Computed values

Ba<sub>2</sub>Zr<sub>6</sub>BCl<sub>17</sub> (I4/m, tetragonal); r2SCAN+rVV10; volume per atom 25 A^3/atom; vs observed: volume 25.01 Å³/atom (diffraction)
orthorhombic bismuth vanadate; HSE; magnetic moment 0.0 μB per atom
Cs<sub>2</sub>WSe<sub>4</sub> (Pnma, orthorhombic); r2SCAN+rVV10; B<sub>0</sub> 16 GPa
Zr2AlSi (Amm2); r²SCAN; heat of formation -0.8 eV atom⁻¹
BaSn2P2 (R-3m); HSE; calculated energy band gap 0.2 eV
Zr2ZnN (Cmcm); r²SCAN; heat of formation -1.1 eV atom⁻¹
germanium monoxide (P2<sub>1</sub>2<sub>1</sub>2<sub>1</sub>, orthorhombic); HSE; heat of formation -1.1 eV atom⁻¹; vs observed: GeO (phase not stated): formation enthalpy -261.9 kJ/mol (298.15 K, brown form)
Cu<sub>2</sub>ZnSnTe<sub>3</sub>Se (Cm, monoclinic); r2SCAN+rVV10; equilibrium crystal shape (ECS) elongation 1.02; Wulff shape flatness 1.084; fraction of the Wulff shape covered by the predominant {hkl} family 20 %; average surface energy of the equilibrium crystal shape 0.50 J m-2; formation energy of a 5 nm nanoparticle -0.185 eV atom⁻¹; Wadell sphericity of the Wulff polyhedron 0.95